DFT results

MoSe2 (P21/m), sheet, 2L by r²SCAN+rVV10 (remark: doubtful: the result may have an error that comes from the set-up or the analysis) => work function 5.34 eV [expt.: MoSe2 (hexagonal monolayer, P63/mmc): work function 4.35 eV (monolayer, film, 300 K, UPS)]
hübnerite (WMnO4), (001) surface plane, 5.0 Å thin film by SevenNet-0 (machine-learned potential) => surface energy 0.73 J/m2
Al2SeS, Cd substituting for Al (next to 1 Al and 3 S) in a sheet, 4.17% Cd by LDA (remark: doubtful) => ionization potential 5.83 eV
ordered Hf0.5Zr0.5TiN (Cmmm), neutral Ti self-interstitial (Ti_i), periodic cell with 24 atoms by r²SCAN+D3(BJ) => density of states within about 0.4 eV of the Fermi level 0.539 states/eV per atom
(100)-oriented anti-Ruddlesden-Popper Ca4P2O surface, 9.0 Å thin film by PBEsol0 => ionization potential 3.63 eV
BiCdS2Br (C2/m) by PBE => calculated band gap 1.71 eV
Bi3Sb3SeS2Te6 (Cm) by PBE+D3(BJ) => energy of mixing from BiSbSeTe2 and BiSbSTe2 in the R3m structure 2.646 meV/atom
(10-11)-oriented Al3Cu2 surface (R-3m), 4.9 Å thin film by EAM (force field) => surface energy 1.34 J/m2